Within rev-vdW-DF2, alpha-GeS (+2% uniaxial strain parallel to [001]) is found to have a unit cell dimension a of 10.54 Å, a b-axis lattice constant of 3.657 Å, a unit-cell parameter c of 4.362 Å, a crystal density of 4.135 g cm⁻³, a ⟨dNN⟩ of 2.460 Å and a shortest Ge–X distance (X in the first shell) of 2.460 Å. In the lab, GeS (Pnma) shows a = 10.47, b = 3.641, c = 4.297 Å (diffraction, on the paper's own axes). In the lab, unstrained GeS (orthorhombic, B16 type, Pnma) shows a density of 4.2 g/cm³.
Within PBE+D3(BJ), SnHfS4 in P-3m1, #164 is found to have a hole effective mass (harmonic mean over directions) of 0.741 m0.
Within SevenNet-0 (machine-learned potential), Mn2FePt in P4/mmm, #123 (remark: without LO-TO splitting) is found to have a highest-frequency Γ mode without LO–TO splitting of 244 cm^-1.
Within DFT-PBE, HgCdSeTe in Pmm2, #25 is found to have a crystal density of 6.500 g cm⁻³, a ⟨dNN⟩ of 2.749 Å, a unit cell dimension a of 4.548 Å, a b-axis lattice constant of 4.555 Å, a unit-cell parameter c of 6.407 Å and an average of the 4 shortest interatomic distances from the Cd site of 2.772 Å.
Within DFT-PBE, CoFe3B4 in Pm, #6 (biaxially strained by -1.2% in the (010) plane) is found to have a magnetization M of 0.42 μ_B/atom.
Ga3AlN4 in Cm (-1.2% uniaxial strain along [001]) was studied in HSE06@PBE, where its computed lowest direct band-gap energy E_dir equals 3.741 eV. As measured, Ga3AlN4 (alloy, P63mc) has a band gap of 3.95 eV (film, 106 nm, 300 K, spectroscopic ellipsometry).
Hg2Zn2S3Se in P3m1, #156 was studied in LAK, where its hole effective mass (harmonic mean over directions) equals 0.301 m0.
Within PET-OMAD-S (machine-learned potential), SnSi4CGe4 in R3m, #160 is found to have a lowest q = 0 optical phonon frequency ν_opt (minus sign if imaginary) of 38.10 cm^-1.
purple gold (AuAl2) was studied in DFT-PBE, where its V/N equals 18.5 Å³/atom. In the lab, it shows a volume of 18.00 Å³/atom (diffraction).
Ta2W3 in Fmmm, #69 (biaxially strained by +2.4% in the (010) plane) was studied in PW91, where its DOS within ~0.2 eV of EF equals 0.562 states/eV per atom.
A freestanding sheet of TiSnS4 was studied in DFT-PBEsol (remark: doubtful), where its vacuum work function equals 6.40 eV.
WMoTe4 in P-6m2, #187 (biaxially strained by +1.6% in the (0001) plane) was studied in rev-vdW-DF2, where its εzz (z normal to the (0001) plane) equals -0.824 %.
A sheet of VFeCl6 (on the lattice of VFeBr6) was studied in RPBE, where its DOS within ~0.2 eV of EF equals 0.729 states/eV per atom, its spin polarization around the Fermi energy equals -100 % and its largest single-site spin moment (m_max) equals 3.790 Bohr magnetons.
Ag2Cr3TaO8 in P63mc, #186 was studied in PBE+U, where its unit cell dimension a equals 6.257 Å and its unit-cell parameter c equals 10.03 Å.
PtNiS2 in R3m, #160 was studied in MACE-MPA-0 (machine-learned potential) (remark: doubtful: it includes the strain energy of another functional's geometry), where its formation energy equals -0.18 eV atom⁻¹.
Within DFT-PBE, Al2TaNbN4O2 in P1 (-2.4% uniaxial strain along [100]) is found to have a unit cell dimension a of 5.321 Å, a b-axis lattice constant of 5.870 Å, a unit-cell parameter c of 5.879 Å, a crystal density of 4.219 g cm⁻³, a ⟨dNN⟩ of 1.835 Å and a shortest N–X distance (X in the first shell) of 1.857 Å.
Within DFT (LDA), CdZnS2 in P-4m2, #115 is found to have a compression modulus of 77 GPa.
Within PET-OMat-S (machine-learned potential), CaSc2NbO6 in R32, #155 (under 6 GPa pressure) is found to have a V/N of 12.1 Å³/atom.
YLuO3 in P3m1 (-1% biaxial strain in the (11-20) plane) was studied in HSE06@PBE, where its computed band gap Eg equals 6.02 eV.
Al2NP in P3m1, #156 (under 10 GPa pressure) was studied in DFT-PBE, where its computed band gap Eg equals 0.00 eV.
Ge2Sc2Te5 in P-3m1, #164 was studied in DFT (LDA), where its formation energy equals -0.71 eV atom⁻¹.
TaNbP2 in C2 was studied in PET-MAD-S 1.6+D3(BJ) (machine-learned potential), where its V/N equals 15.6 Å³/atom.
BiTaTe4 in P-6m2, #187 (-2.25% [11-20] uniaxial strain, lateral dimensions fixed) was studied in rev-vdW-DF2, where its ⟨dNN⟩ equals 2.972 Å, its shortest Bi–X distance (X in the first shell) equals 3.136 Å and its longest Bi bond length in the first coordination shell equals 3.156 Å.
A freestanding sheet of Pb2SeTe was studied in MS2, where its hole effective mass (harmonic mean over directions) equals 0.132 m0.
Within PET-OMat-S (machine-learned potential), Pb2ZrTiO6 in P4/mmm, #123 (under 7.5 GPa pressure) is found to have a V/N of 13.0 Å³/atom.
Within DFT-PBE, Sn4SiGe3 in P3m1, #156 is found to have a unit cell dimension a of 4.350 Å, a unit-cell parameter c of 14.30 Å, a crystal density of 5.106 g cm⁻³, a ⟨dNN⟩ of 2.617 Å, a shortest Sn–X distance (X in the first shell) of 2.653 Å and a longest Sn bond length in the first coordination shell of 2.862 Å.
lonsdaleite (C) in P63/mmc (+1.6% biaxial strain in the (0001) plane) was studied in revPBE+D3(BJ), where its average electron effective mass equals 0.36 m0. Experimentally, unstrained C (diamond, Fd-3m) has an electron mass of 0.386 m_e (single crystal, conductivity, time-resolved cyclotron resonance).
Zr2GeSiS2 in P-4m2, #115 (biaxially strained by -0.8% in the (001) plane) was studied in PET-OMat-S (machine-learned potential), where its V/N equals 17.3 Å³/atom.
beta-Si3N4 in P63/m was studied in HSE06+D3(BJ), where its computed lowest direct band-gap energy E_dir equals 5.913 eV. In experiments on Si3N4 (c (cubic), Fd-3m), the band gap is 4.8 eV.
Within DFT-PBE, SrCaTi2O6 in Cmmm, #65 (biaxially strained by -1% in the (001) plane) is found to have a strain energy of 2.385 meV atom⁻¹ and a half-trace of the in-plane stress tensor (compression negative) of -3.042 GPa.
Within DFT-PBE, Ge3N4 in I-43d, #220 (remark: doubtful: it includes the strain energy of another functional's geometry) is found to have a formation energy of 0.04 eV atom⁻¹. In the lab, Ge3N4 (phase not stated) shows a formation enthalpy of -65.3 kJ/mol (298 K).
Within PET-MAD-S 1.6 (machine-learned potential), wurtzite BeTe in P63mc, #186 (biaxially strained by +1.5% in the (0001) plane) is found to have a V/N of 23.3 Å³/atom.